Simulation summary

With DFT-PBEsol, we obtain for WHfTiO6 (P1) a crystal density of 4.426 g cm⁻³, a mean nearest-neighbour distance of 1.840 Å, a cell parameter a of 5.291 Å, a b lattice parameter of 5.662 Å, a lattice constant c of 6.899 Å and a mean separation ⟨d⟩ between titanium and its 4 closest neighbors of 1.816 Å.
Calculations on AgIF6 (Fm-3m) with SevenNet-0 (machine-learned potential) yield a volume of 22 Å3/atom.
With AM05, we obtain for PbNbO₃ (Pm3̄m) a volume of 13 Å3/atom.
Calculations on BaRh₃B₂ (P6/mmm) (+2% biaxial strain in the (0001) plane, other dimensions held) with hybrid DFT (HSE06) yield a calculated Eg of 0.0 eV.
Calculations on STO (R3c) with hybrid DFT (HSE06) yield a calculated Eg of 3.6 eV. As measured, SrTiO3 (perovskite) has a band gap of 3.2 eV (indirect, approximate).
Calculations on LaAuS₂ (P2₁/m) (+1.2% uniaxial strain along [100]) with DFT-PBEsol yield a cell parameter a of 4.499 Å, a b lattice parameter of 5.561 Å, a lattice constant c of 9.980 Å, a crystal density of 5.445 g cm⁻³, a mean nearest-neighbour distance of 2.582 Å and a smallest first-neighbour distance of lanthanum of 2.859 Å.
Calculations on magnesium peroxide (Pa3̄) with mBJ yield a calculated Eg of 6.9 eV. In experiments on MgO2 (Pa-3), the optical gap is 4.41 eV (nanostructure, UV-Vis absorption).
With vdW-DF-cx, we obtain for cubic spinel cadmium indate (-2% biaxial strain in the (110) plane) a volume of 14 Å3/atom. When unstrained CdIn2O4 (Fd-3m) is measured, the volume is 13.75 Å³/atom (diffraction).
Calculations on Ru₃Ni₂Al₅ (P2/m) with hybrid DFT (HSE06) yield an E_form of -0.9 eV/atom.
With DFT (LDA), we obtain for NbNiSi (P6₃mc) an E_form of -0.6 eV/atom.
With DFT (r2SCAN), we obtain for Ba2AlIn3O8 (P3) a crystal density of 5.068 g cm⁻³, a mean nearest-neighbour distance of 2.047 Å, a cell parameter a of 5.603 Å, a lattice constant c of 9.327 Å, a mean separation ⟨d⟩ between aluminum and its 4 closest neighbors of 1.763 Å and a mean separation ⟨d⟩ between indium and its 4 closest neighbors of 2.032 Å.
Calculations on Hf₂Nb₂VN₅ (P3m1) with DFT-PBEsol yield a C33 of 772.6 GPa, a C44 of 165.2 GPa, a ν (Hill average) of 0.234, a polycrystalline longitudinal elastic wave velocity vl of 7.308 km/s, a shear sound speed (polycrystalline) of 4.306 km/s and a Debye temperature derived from elastic moduli of 646.6 K.